Experimentally, unstrained Cu (Fm-3m) has a volume of 11.81 Å³/atom (diffraction). According to PET-OMAD-S (machine-learned potential), Cu in Fm3̄m (+1.5% biaxial strain in the (110) plane) has a mean atomic volume of 11.5 Å³ per atom.
Measurements on unstrained ZrMo2O8 (C2/c) find a volume of 13.00 Å³/atom (diffraction). According to DFT-PBE, ZrMo2O8 in C2/c (+3% biaxial strain in the (010) plane) has a mean atomic volume of 13.7 Å³ per atom.